DFT results

| formula | space group | case | theory | remark | result | experiment |
|---|---|---|---|---|---|---|
| CuInO2 (copper indium oxide) | No. 99 | - | GGA-PBE | - | lattice constant a 3.999 Å; lattice constant c 3.323 Å; density 6.574 g/cm³; mean distance to the nearest neighbour 2.074 Å | - |
| ordered WS0.5Se1.5 | No. 156 | - | PBE+D3(BJ) | - | formation energy -0.65 eV per atom | - |
| PtAl2 | Fm-3m | on the lattice of PtIn2 | PET-OMat-S (machine-learned potential) | - | longitudinal speed of sound in a polycrystal 3.245 km/s; transverse speed of sound in a polycrystal 2.142 km/s; elastic Debye temperature 247.1 K | - |
| TaSnS2Se2 | - | freestanding sheet, +0.8% in-plane biaxial strain | DFT-LDA | doubtful | work function 5.48 eV | - |
| Ge3Si | P-6m2 | -3% uniaxial strain along [0001] | PET-OMAD-S (machine-learned potential) | - | energy relative to the unstrained cell 8.515 meV/atom; uniaxial stress, positive in tension -4.209 GPa | - |
| ordered W0.5Mo0.5Se2 | No. 187 | biaxially strained by +3% in the (0001) plane | PBE+D3(BJ) | - | strain normal to the (0001) plane -1.137 % | - |
| 2H-NbS2 | No. 194 | 6 GPa | rSCAN | - | density of states within about 0.2 eV of the Fermi level 0.804 states/eV per atom | - |
| K2NaCrF6 | Fm-3m | - | MACE-MPA-0 (machine-learned potential) | - | bulk modulus 40 GPa | - |
| CaZrO3 (calcium zirconium oxide) | No. 140 | - | vdW-DF-cx | doubtful: it includes the strain energy of another functional's geometry | energy relative to the Pm-3m structure -123.0 meV/atom | - |
| ordered CdS0.5Se0.5 | No. 156 | P3m1 ordered phase, 38% dissimilar pairs | GGA-PBEsol | - | formation energy -0.58 eV per atom | - |
| InBN2 | No. 12 | - | PET-OMAD-S (machine-learned potential) | doubtful: it includes the strain energy of another functional's geometry | formation energy -0.06 eV per atom | - |
| B1 LiH | - | [110] axis strained uniaxially by +3% | MACE-MPA-0 (machine-learned potential) | without LO-TO splitting | highest zone-center phonon frequency 707 cm⁻¹ | unstrained LiH (Fm-3m): highest zone-centre phonon = 592.4 cm⁻¹ |